| crystal | symmetry | case | functional | remark | result | observed |
|---|---|---|---|---|---|---|
| Ga3N2As | P3m1 | - | DFT (PBEsol) | - | volume 14.7 Å³/atom | - |
| SrCu₂N₂ (strontium copper nitride) | P2/m, no. 10 | +0.75% isotropic strain within the (010) plane | DFT (PBE) | - | density of states within about 0.2 eV of the Fermi level 0.711 states/eV per atom; energy relative to the unstrained cell 0.734 meV/atom; mean in-plane stress, positive in tension 1.163 GPa | - |
| NbZr₃O₈ (niobium zirconium oxide) | I4/mmm, no. 139 | - | DFT (r2SCAN) | - | lowest optical phonon at the zone centre (negative if imaginary) -206.3 cm⁻¹ | - |
| Mg₄VN₄ (magnesium vanadium nitride) | P-43m, no. 215 | +2.4% isotropic strain within the (110) plane | PET-OMat-S (machine-learned potential) | - | volume 12.8 Å³/atom | - |
| In2Te5 | I4/m | - | DFT (PBEsol) | doubtful | mean electronic relative permittivity 16.61; long-wavelength refractive index (mean over directions) 4.076 | - |
| ZrMoSiN | R3m | on the lattice of ZrNbSiN | DFT-LDA | - | mean distance to the nearest neighbour 2.279 Å; mean distance from the Mo site to its 3 nearest neighbours 2.139 Å | - |
| NaKH2O2 | Pm | - | DFT (PBEsol) | - | formation energy -1.33 eV/atom | - |
| Cr₃SiO₈ | Pmmm, no. 47 | +1.6% [001] uniaxial strain | DFT (PBE) | - | volume 9.4 Å³/atom | - |
| Cd₂SSe | - | 2D slab | LAK | doubtful | ionization potential 4.98 eV | - |
| NiSnP₂O₈ | C2/m, no. 12 | - | DFT (PBE) | - | magnetic moment 0.17 μB/atom | - |
| Hg₇ZnSe₃Te₅ | R3m, no. 160 | +2.25% (0001) biaxial strain, out-of-plane dimension fixed | DFT (PBEsol) | - | theoretical band gap 0.00 eV | - |
| Cs₂SnPbCl₃Br₃ | Pm, no. 6 | - | HSE06@PBE | - | theoretical band gap 1.94 eV | - |
| Pb₃ZrTi₂O₉ (lead zirconium titanium oxide) | P4/mmm, no. 123 | - | DFT (PBEsol) | - | hole mass (harmonic mean over directions) 0.427 m_e | - |
| FePSe3 | R-3 | at 1.5 GPa | PBE+D3(BJ) | doubtful | density of states within about 0.2 eV of the Fermi level 0.534 states/eV per atom | - |
| intermetallic TaRu₃ | Pm-3m, no. 221 | +1.5% [110] uniaxial strain | DFT (PBEsol) | doubtful: the k-mesh, or the interpolation on it, may be too coarse | energy relative to the unstrained cell 3.533 meV/atom; uniaxial stress, positive in tension 5.440 GPa | - |
| cadmium(II) sulfide | P6₃mc, no. 186 | - | DFT-LDA | - | volume 23.7 Å³/atom | CdS (F-43m): volume = 24.81 Å³/atom (diffraction) |
| intermetallic Ni₃Pd | Fm-3m, no. 225 | - | DFT (PBEsol) | - | formation energy 0.13 eV/atom | - |
| molybdenum diarsenide | Pa-3, no. 205 | - | WC | doubtful: the run may have ended in a false, metastable or unconverged electronic or spin state | density of states within about 0.4 eV of the Fermi level 1.489 states/eV per atom; largest spin moment on one atom 0.000 μB | - |
| LiPSe2 | Cc | - | DFT (PBE) | doubtful: it includes the strain energy of another functional's geometry | formation energy -0.51 eV/atom | - |
| tantalum(V) oxide | Cmmm, no. 65 | uniaxially strained by +2% along [010], zero transverse strain | DFT-LDA | - | energy relative to the unstrained cell 7.022 meV/atom; uniaxial stress, positive in tension 7.909 GPa | - |
| Al₃B₅N₈ | P3m1, no. 156 | - | DFT-LDA | - | density of states within about 0.4 eV of the Fermi level 0.167 states/eV per atom | - |
| Ag₄Br₃Cl | Pm-3m, no. 221 | - | PET-OMAD-S (machine-learned potential) | - | volume 22.2 Å³/atom | - |
| HfSi₅C₆ | P3m1, no. 156 | - | MACE-MPA-0 (machine-learned potential) | - | volume 11.5 Å³/atom | - |
| BaTaO₃ (barium tantalum oxide) | Pm-3m, no. 221 | - | DFT (PBE) | doubtful | density of states within about 0.2 eV of the Fermi level 0.234 states/eV per atom | - |
| Cs2CdPbBr6 | Fm-3m | - | LAK | - | electron effective mass 0.29 m_e | - |
| Be₂ZnF₆ (beryllium zinc fluoride) | C222, no. 21 | - | DFT (r2SCAN) | - | lattice constant a 5.000 Å; lattice constant b 9.361 Å; lattice constant c 5.711 Å; density 2.452 g/cm³; mean distance to the nearest neighbour 1.584 Å; shortest distance from Be to its first shell of neighbours 1.543 Å | - |
| tetragonal sodium tantalum oxide | P4/mbm, no. 127 | - | DFT-LDA | - | theoretical band gap 2.26 eV | NaTaO3 (perovskite, Pnma): band gap = 4.0 eV (powder, diffuse reflectance) |
| Sr₂RuSnO₆ (strontium ruthenium tin oxide) | I4/m, no. 87 | +1% isotropic strain within the (100) plane | MACE-MPA-0 (machine-learned potential) | not the ground state | volume 13.4 Å³/atom | - |
| praseodymium sesquioxide | P6/mmm, no. 191 | - | DFT (PBEsol) | - | formation energy -3.22 eV/atom | Pr2O3 (phase not stated): formation enthalpy = -1824.6 kJ/mol (298 K) |
| rocksalt rubidium bromide | - | +1% isotropic strain within the (001) plane | DFT (r2SCAN) | - | hole mass (harmonic mean over directions) 1.452 m_e | - |
| PtCo₂Si₆ (platinum cobalt silicide) | Immm, no. 71 | - | PET-OMat-S (machine-learned potential) | - | bulk modulus 167 GPa | - |
| Bi2Te3 | R-3m | -1.6% biaxial strain in the (0001) plane | DFT-LDA | without LO-TO splitting | highest zone-center phonon 145 cm-1 | unstrained Bi2Te3 (rhombohedral, R-3m): highest zone-centre phonon = 133 cm⁻¹ (300 K, Raman) |